Simulation summary

[DFT-r2SCAN] Mg3Pd4P (P4/nmm): heat of formation = -0.57 eV atom⁻¹
[r2SCAN+rVV10] In4HgTe2Se (P2/m): heat of formation = -0.34 eV atom⁻¹
[r2SCANh] Sn7Zn16TeO32 (C2/m): heat of formation = -1.66 eV atom⁻¹
[r2SCAN+D4] Bi2Te3 (bismuth telluride) (P-31c): heat of formation = -0.26 eV atom⁻¹; vs experiment: Bi2Te3 (R-3m): formation enthalpy -0.1642 eV/atom (powder, 298 K, EMF of concentration cells)
[DFT-r2SCAN] Ag2SiSe3 (Imm2): heat of formation = -0.29 eV atom⁻¹
[r2SCAN+D4] Bi2SCl4 (I4/mcm): heat of formation = -0.93 eV atom⁻¹
[DFT-r2SCAN] Al14Zr4Ba4Te (P4/mmm): heat of formation = -0.48 eV atom⁻¹
[DFT-r2SCAN] IrReHf2 (Amm2): heat of formation = -0.36 eV atom⁻¹
[DFT-r2SCAN] Ni16Co13 (I-43m): heat of formation = 0.06 eV atom⁻¹
[r2SCAN+rVV10] CdNaCsTe2 (Cccm): heat of formation = -1.01 eV atom⁻¹
[DFT-HSE06] Ca4TeO7 (P21): heat of formation = -2.49 eV atom⁻¹
[DFT-r2SCAN] Nb2Se (C2/m): heat of formation = -0.61 eV atom⁻¹
[DFT-r2SCAN] TaSrOF5 (Pmmn): heat of formation = -3.75 eV atom⁻¹
[DFT-r2SCAN] PtNiCo2 (P4/mmm): heat of formation = -0.01 eV atom⁻¹
[DFT-r2SCAN] Ti2Mg2N (P-3m1): heat of formation = -0.83 eV atom⁻¹
[r2SCAN+rVV10] CdTeI6 (R3): heat of formation = -0.34 eV atom⁻¹
[r2SCAN+rVV10] Bi2O3 (bismuth oxide) (P21/m): heat of formation = -1.25 eV atom⁻¹; vs experiment: Bi2O3 (monoclinic, P21/c): formation enthalpy -574 kJ/mol (298 K)
[DFT-r2SCAN] LaCoSb2 (P4/nmm): heat of formation = -0.73 eV atom⁻¹
[DFT-r2SCAN] In3Zr8N9 (R-3m): heat of formation = -1.57 eV atom⁻¹
[r2SCAN+rVV10] hexagonal GST: heat of formation = -0.08 eV atom⁻¹; vs experiment: formation enthalpy -96.16 kJ/mol (layered tetradymite-like, 298 K, silver-saturated, extrapolated from 455-505 K, EMF of galvanic cells)
[HSE06+D3] 6H-silicon carbide: heat of formation = -0.35 eV atom⁻¹; vs experiment: formation enthalpy -65.2 kJ/mol (6H, 298 K)
[r2SCAN+rVV10] Ti2HfO6 (P321): heat of formation = -3.52 eV atom⁻¹
[DFT-r2SCAN] BiIn2O3F3 (P21/c): heat of formation = -2.16 eV atom⁻¹
[DFT-r2SCAN] Ca2SrN2 (P-3m1): heat of formation = -0.83 eV atom⁻¹
[DFT-r2SCAN] Ti5Re21Si3 (R3m): heat of formation = -0.32 eV atom⁻¹
[r2SCANh] Nb18O19 (P4/mmm): heat of formation = -2.25 eV atom⁻¹
[r2SCANh] Ti15CuO32 (C2/m): heat of formation = -3.14 eV atom⁻¹
[DFT-r2SCAN] RuNb2 (P-3m1): heat of formation = -0.13 eV atom⁻¹
[DFT-r2SCAN] ZrY3N4 (Pm-3m): heat of formation = -1.93 eV atom⁻¹
[DFT-r2SCAN] SnGa2Sc4ZnS12 (P21): heat of formation = -1.44 eV atom⁻¹
[DFT-r2SCAN] Sc5As3Se2 (P-3m1): heat of formation = -1.71 eV atom⁻¹
[DFT-HSE06] ZnBeGeSiN4 (Pmc21): heat of formation = -0.74 eV atom⁻¹